Simulation summary

| formula | symmetry | case | method | remark | result | experiment |
|---|---|---|---|---|---|---|
| Cd₄SSe₂Te | Pma2 | bismuth atom occupying a cadmium lattice site (next to 1 S, 1 Se and 2 Te), 1 out of 16 | DFT-HSE06 | - | calculated largest spacing between adjacent energy levels near the Fermi level 1.592 eV; calculated occupied-unoccupied gap 0.000 eV | - |
| ZnAlPS | R3m | - | DFT-PBEsol | - | calculated largest spacing between adjacent energy levels near the Fermi level 1.972 eV; calculated occupied-unoccupied gap 1.972 eV | - |
| WMoSSe₃ | Pmm2 | - | mBEEF | - | calculated largest spacing between adjacent energy levels near the Fermi level 1.061 eV; calculated occupied-unoccupied gap 1.061 eV | - |
| AgAlO₂ | Pna2₁ | iridium atom occupying a silver lattice site, 1 out of 8 | HSE12 | - | calculated largest spacing between adjacent energy levels near the Fermi level 1.970 eV; calculated occupied-unoccupied gap 1.970 eV | undoped AgAlO2 (orthorhombic β, Pna21): band gap 2.95 eV |
| Cu₆TaNbSe₈ | F4̄3m | - | PBEsol+U | - | calculated largest spacing between adjacent energy levels near the Fermi level 1.544 eV; calculated occupied-unoccupied gap 1.544 eV | - |
| orthorhombic CaZrO₃ | - | strontium atom occupying a zirconium lattice site, 1 out of 8 | DFT-HSE06 | - | calculated largest spacing between adjacent energy levels near the Fermi level 3.226 eV; calculated occupied-unoccupied gap 2.215 eV; total spin moment ms of the cell 2 Bohr magnetons; maximum site-projected spin moment 0.625 Bohr magnetons | - |
| rhombohedral BiAlO3 | R3c | Pt substituting for Bi, 1 in 8 | HISS | - | calculated largest spacing between adjacent energy levels near the Fermi level 3.494 eV; calculated occupied-unoccupied gap 3.494 eV; total spin moment ms of the cell 1 Bohr magnetons; maximum site-projected spin moment 0.537 Bohr magnetons | - |
| Ga2AlAs3 | P21 | - | GW (G0W0@PBEsol) | - | calculated largest spacing between adjacent energy levels near the Fermi level 1.536 eV; calculated occupied-unoccupied gap 1.536 eV | - |
| LiNbO3-type ZnPbO3 | R3c | neutral Zn vacancy, 40-atom cell | DFT-HSE06 | - | calculated largest spacing between adjacent energy levels near the Fermi level 0.237 eV; calculated occupied-unoccupied gap 0.201 eV; total spin moment ms of the cell 2 Bohr magnetons; maximum site-projected spin moment 0.241 Bohr magnetons | - |
| K₂Na₂SSe | P4mm | neutral sulfur vacancy, calculated in a cell of 48 atoms | DFT-HSE06 | doubtful | calculated largest spacing between adjacent energy levels near the Fermi level 2.089 eV; calculated occupied-unoccupied gap 1.385 eV | - |
| Mg₂ZrO₄ | Fd3̄m | neutral oxygen vacancy, calculated in a cell of 28 atoms | r2SCAN0 | - | calculated largest spacing between adjacent energy levels near the Fermi level 3.464 eV; calculated occupied-unoccupied gap 3.391 eV | - |
| Hg₂Sb₂O₇ pyrochlore | - | neutral antisite mercury on the antimony sublattice, calculated in a cell of 44 atoms | DFT-r2SCAN | doubtful: a missing or small moment may come from starting with too little spin, or none | calculated largest spacing between adjacent energy levels near the Fermi level 0.246 eV; calculated occupied-unoccupied gap 0.000 eV | - |
| Sr₂Sb₂O₂S₃ | C2/m | - | DSH | - | calculated largest spacing between adjacent energy levels near the Fermi level 1.820 eV; calculated occupied-unoccupied gap 1.820 eV | Sr2Sb2O2S3 (P21/c): band gap 2.44 eV (powder, diffuse reflectance) |
| Lu2GeSiO7 | Cm | neutral Lu vacancy, 33-atom cell | DFT-HSE06 | - | calculated largest spacing between adjacent energy levels near the Fermi level 3.853 eV; calculated occupied-unoccupied gap 1.891 eV; total spin moment ms of the cell 3 Bohr magnetons; maximum site-projected spin moment 0.736 Bohr magnetons | - |
| orthorhombic GeSe | - | beryllium atom occupying a germanium lattice site, 1 out of 16 | r2SCAN+rVV10 | - | calculated largest spacing between adjacent energy levels near the Fermi level 1.172 eV; calculated occupied-unoccupied gap 1.172 eV | undoped GeSe (orthorhombic, Pnma): band gap 1.1 eV (indirect) |
| In₂Al₂BAs₅ | R3m | hafnium atom occupying an indium lattice site (site 2 of 2), 1 out of 8 | DFT-HSE06 | - | calculated largest spacing between adjacent energy levels near the Fermi level 0.458 eV; calculated occupied-unoccupied gap 0.000 eV | - |
| CdGa4O7 | C2/c | - | SCAN+rVV10 | - | calculated largest spacing between adjacent energy levels near the Fermi level 2.455 eV; calculated occupied-unoccupied gap 2.455 eV | - |
| LaY5N6 | C2/m | Sc substituting for Y (site 2 of 3), 1 in 20 | PBE0-1/3 | - | calculated largest spacing between adjacent energy levels near the Fermi level 2.283 eV; calculated occupied-unoccupied gap 2.283 eV | - |
| CuBC₄N₄ | P4̄3m | fluorine atom occupying a carbon lattice site, 1 out of 16 | DFT-r2SCAN | doubtful: this method may have relaxed the cell to another structure than the given one | calculated largest spacing between adjacent energy levels near the Fermi level 1.106 eV; calculated occupied-unoccupied gap 0.820 eV | - |
| AuPO₄ | C2/c | tin atom occupying a gold lattice site, 1 out of 6 | DFT-PBEsol | doubtful | calculated largest spacing between adjacent energy levels near the Fermi level 1.018 eV | - |
| Cd₅ZnS₅Te | Cm | neutral sulfur vacancy (site 3 of 5), calculated in a cell of 36 atoms | DD-r2SCANH | - | calculated largest spacing between adjacent energy levels near the Fermi level 2.304 eV; calculated occupied-unoccupied gap 2.304 eV | - |
| Fr3LuF6 | I4/m | - | DFT-PBEsol | - | calculated largest spacing between adjacent energy levels near the Fermi level 4.735 eV; calculated occupied-unoccupied gap 4.735 eV | - |
| CsAuF₄ | C2/m | - | DFT-PBEsol | doubtful: it relaxed to a cell whose proportions differ from the given one's by over 8% | calculated largest spacing between adjacent energy levels near the Fermi level 2.573 eV; calculated occupied-unoccupied gap 2.573 eV | - |
| Ga2Te5 | I4/m | - | DFT-HSE06 | - | calculated largest spacing between adjacent energy levels near the Fermi level 1.350 eV; calculated occupied-unoccupied gap 1.350 eV | Ga2Te5 (I4/m): smallest direct gap 1.36 eV (film, optical absorption corrected for scattering) |